Computed values

With r2SCAN, we obtain for CdZnS2 (P3m1) a lattice constant a of 3.966 angstrom, a unit-cell parameter c of 26.32 angstrom, a ρ_calc of 4.483 g/cm3, an average nearest-neighbor distance ⟨dNN⟩ of 2.402 angstrom, a minimum first-shell coordination distance d_min of Cd of 2.502 angstrom and a d_max from Cd to its first coordination shell of 2.535 angstrom.
With PBEsol, we obtain for Ba2RuTaO6 (#123) an E_f of -2.53 eV/atom.
Calculations on ordered NbAs0.5P0.5 (#44) (+1% biaxial strain parallel to (001)) with RPBE (remark: doubtful) yield a density of states within about 0.2 eV of the Fermi energy of 0.198 states/eV per atom.
Calculations on L10 FePt (#123) with PBEsol yield a cell volume per atom of 13.4 A^3/atom. In experiments on FePt (P4/mmm), the volume is 13.80 Å³/atom (diffraction).
Calculations on 2H-MoTe2 (-0.75% biaxial strain parallel to (0001)) with GLLB-SC yield a calculated minimum direct energy gap of 1.423 eV. Experiment gives unstrained MoTe2 (P63/mmc) a smallest direct gap of 1.06 eV (spectroscopic ellipsometry).
Calculations on ordered Mo0.25W0.75S2 (#44) (biaxially strained by +1.6% in the (001) plane, cell otherwise fixed) with PBE+D3(BJ) yield an average nearest-neighbor distance ⟨dNN⟩ of 2.405 angstrom, a minimum first-shell coordination distance d_min of Mo of 2.407 angstrom and a d_max from Mo to its first coordination shell of 2.412 angstrom.
With PW91, we obtain for AlCrCSi (#160) (at 6 GPa) a density of states within about 0.2 eV of the Fermi energy of 0.598 states/eV per atom, an average electron speed at the Fermi level of 2.627 10⁵ m/s, a spin polarisation near the Fermi level of 2.22 % and a largest local spin magnetic moment μ_spin of 0.501 μ_B.
Calculations on TaGe (#194) (at 4 GPa, starting from the wurtzite structure) with vdW-DF-cx yield a density of states within about 0.2 eV of the Fermi energy of 0.774 states/eV per atom, an average electron speed at the Fermi level of 4.230 10⁵ m/s and an enthalpy difference with respect to the zincblende (ZB) structure of -736.6 meV/atom.
With HSE06@PBE, we obtain for ordered Sn0.75Ge0.25S (#8) a calculated minimum direct energy gap of 1.501 eV. When Sn0.75Ge0.25S (Pnma) is measured, the smallest direct gap is 1.31 eV (nanostructure, diffuse reflectance).
Calculations on In5P2As2Sb (#44) with PET-MAD-S 1.6 (machine-learned potential) yield a minimum optical phonon frequency ω_min at the Γ point (imaginary modes negative) of 39.67 cm^-1.
Calculations on B2 TaRu (#221) with r2SCAN yield an E_f of -0.31 eV/atom.
With PBE0, we obtain for anatase TiO2 (+1.2% biaxial strain parallel to (001)) a calculated minimum direct energy gap of 4.579 eV. Experimentally, unstrained TiO2 (anatase, I41/amd) has a smallest direct gap of 3.98 eV (experiment quoted from earlier work).
Calculations on NaInI2O6 (#7) with PBEsol (remark: doubtful: the cell's symmetry or starting geometry may have kept it from a lower structure) yield a calculated minimum direct energy gap of 1.118 eV.
Calculations on TiSi3O8 (R3m) (-1.5% uniaxial strain along [1-100]) with PBEsol yield a lattice constant a of 5.329 angstrom, a unit-cell parameter c of 27.04 angstrom, a ρ_calc of 1.928 g/cm3, an average nearest-neighbor distance ⟨dNN⟩ of 1.628 angstrom, a minimum first-shell coordination distance d_min of Ti of 1.764 angstrom and a d_max from Ti to its first coordination shell of 1.814 angstrom.
With PBE, we obtain for LiCl (#186) a cell volume per atom of 21.0 A^3/atom. In experiments on LiCl (Fm-3m), the volume is 17.00 Å³/atom (diffraction).
With RPBE, we obtain for PtPdCl8 (#44) a density of states within about 0.2 eV of the Fermi energy of 0.768 states/eV per atom, a polycrystalline shear modulus in the Voigt-Reuss-Hill approximation of 8.21 GPa, a polycrystalline Young's modulus (Hill) of 21.90 GPa, a Poisson's ratio (Voigt–Reuss–Hill average) of 0.333, a vL (polycrystal) of 2.910 km s⁻¹ and a transverse acoustic velocity vT in polycrystalline form of 1.455 km s⁻¹.